With LDA, we obtain for Pb2SSe (#166) (at 2 GPa) a cell volume per atom of 25.0 Å^3/atom. With PBE, we obtain for W3Ag (#10) (+3% biaxial strain in the (010) plane) a longest W–neighbour distance in the first coordination sphere of 3.503 angstrom and an out-of-plane strain ε_⊥ for the (010) orientation of -2.751 %. Calculations on BeCd4Zn3Se8 (#6) with MACE-MPA-0+D3(BJ) (machine-learned potential) yield a cell volume per atom of 24.8 Å^3/atom. Calculations on an atomically thin sheet of Sb2SeTe2 (+0.75% biaxial strain in its plane) with r2SCAN (remark: doubtful) yield an electron affinity (EA) of 4.64 eV. Calculations on InN (+1.5% biaxial strain in the (10-10) plane) with PBE+D3(BJ) (remark: without LO-TO splitting) yield a highest-frequency Γ mode without LO–TO splitting of 542 cm^-1. In experiments on InN (F-43m), the highest zone-centre phonon is 457 cm⁻¹ (film, Raman scattering). Calculations on an atomically thin sheet of SnBi2Te4 (on the lattice of GeBi2Te4) with HSE06@PBE yield a calculated minimum vertical band gap of 1.230 eV. With PBEsol, we obtain for B3InP4 (#115) a density of states N(E) averaged over approximately E_F ± 0.2 eV of 0.096 states/eV per atom, a VRH shear modulus G of 82.23 GPa, a Young's modulus (Voigt–Reuss–Hill average) of 203.7 GPa, an elastic stiffness c11 of 233.9 GPa, an elastic stiffness c12 of 66.93 GPa and an elastic stiffness c13 of 78.40 GPa. With SCAN, we obtain for AuScO3 (#15) (remark: doubtful: it includes the strain energy of another functional's geometry) an E_form of -2.00 eV per atom. Calculations on Al3In (#139) (+2% biaxial strain in the (001) plane) with r2SCAN (remark: doubtful: the k-mesh, or the interpolation on it, may be too coarse; without LO-TO splitting) yield a highest-frequency Γ mode without LO–TO splitting of 263 cm^-1. With rVV10, we obtain for GaAlBN3 (#164) a cell volume per atom of 13.9 Å^3/atom. With MACE-MPA-0 (machine-learned potential), we obtain for InAlO3 (R32) a min. optical phonon freq. at Γ (imag. as negative) of 148.3 cm^-1. Calculations on BaSrTi2O6 (#99) with PBEsol yield a min. optical phonon freq. at Γ (imag. as negative) of -97.64 cm^-1, an average high-frequency dielectric constant of 6.332 and a n_∞ (orientational average) of 2.516. In the lab, Ba0.5Sr0.5TiO3 (alloy, Pm-3m) shows an electronic permittivity of 5.37 (298 K, square of refractive index, film deposited at 0% OMR, refractive index squared) and a refractive index of 2.37 (film, at 600 nm, 298 K). Calculations on LaYTa2O8 (#5) with PBE yield an a-axis lattice constant of 7.165 angstrom, a b of 11.32 angstrom, a unit-cell parameter c of 5.148 angstrom, a theoretical density of 7.460 g/cc, an avg. NN distance r_NN of 1.982 angstrom and a β (conventional cell) of 130.1 °. With r2SCAN, we obtain for BaHfZn2 (#123) a cell volume per atom of 23.5 Å^3/atom. Calculations on TiO2 (#152) (+0.75% uniaxial strain along [0001]) with PBE yield an elastic strain energy of 0.144 meV/atom and a uniaxial tensile stress (negative in compression) of 0.347 GPa. With LDA, we obtain for Ti2Si3C5 (P3m1) (+2.4% uniaxial strain along [1-100], other dimensions held) a calculated minimum vertical band gap of 1.116 eV. Calculations on LaN (Fm-3m) (on the lattice of TmN) with PBE yield a density of states N(E) averaged over approximately E_F ± 0.2 eV of 0.366 states/eV per atom, a VRH shear modulus G of 70.67 GPa, a Young's modulus (Voigt–Reuss–Hill average) of 196.3 GPa, an elastic stiffness c11 of 523.2 GPa, an elastic stiffness c12 of 181.3 GPa and an elastic stiffness c44 of 35.34 GPa. With PBEsol, we obtain for MgZn3S4 (#221) a theoretical density of 4.481 g/cc, an avg. NN distance r_NN of 2.528 angstrom, an a-axis lattice constant of 5.056 angstrom and an average nearest-neighbor distance at the 6-coordinate S site of 2.528 angstrom. Calculations on Li2MgZrO4 (#119) (+1.6% uniaxial strain along [001], other dimensions held) with optB86b-vdW yield a calculated E_g of 3.13 eV. Calculations on Bi2TeSe (#156) (-4.5% uniaxial strain along [1-100]) with PET-MAD-S 1.6+D3(BJ) (machine-learned potential) yield a cell volume per atom of 31.9 Å^3/atom. Calculations on SiGe (#194) (-2.4% uniaxial strain along [11-20]) with Tersoff (force field) yield a min. optical phonon freq. at Γ (imag. as negative) of 76.70 cm^-1. With PBE, we obtain for Li6ZnO4 (#137) (+1.5% biaxial strain in the (001) plane) an elastic strain energy of 2.157 meV/atom and a ⟨σ_∥⟩ (tension positive) of 2.855 GPa. With rev-vdW-DF2, we obtain for InB5N4P2 (Cm) an E_form of -0.22 eV per atom. Calculations on InAl3P2Sb2 (R3m) with PBE yield a cell volume per atom of 26.7 Å^3/atom. With PBEsol+U, we obtain for Ba2ZrTiO6 (P4mm) (-1.2% biaxial strain in the (001) plane) (remark: doubtful) a harmonic average of the effective mass of holes over crystal directions of 1.287 m₀. With rSCAN, we obtain for GaAl4As4P (#160) (remark: doubtful: it includes the strain energy of another functional's geometry) an E_form of -0.62 eV per atom. Calculations on Ta2MoGa (#225) with LDA yield a cell volume per atom of 15.9 Å^3/atom. With PBE, we obtain for Ba2HfZrO6 (#225) (-3% biaxial strain in the (001) plane) an average electron effective mass of 0.45 m₀. With PBE, we obtain for RuCoNiAl6 (#156) a density of states N(E) averaged over approximately E_F ± 0.2 eV of 0.542 states/eV per atom. With LDA, we obtain for NiAs-type PdSb a density of states N(E) averaged over approximately E_F ± 0.2 eV of 0.429 states/eV per atom and an average Fermi velocity of 8.210 10⁵ m/s. Calculations on PbZnSb4O12 (#162) with SevenNet-l3i5 (machine-learned potential) yield a cell volume per atom of 13.7 Å^3/atom. Calculations on MgI2 (#194) with PET-OMat-S (machine-learned potential) yield a bulk modulus K of 21 GPa.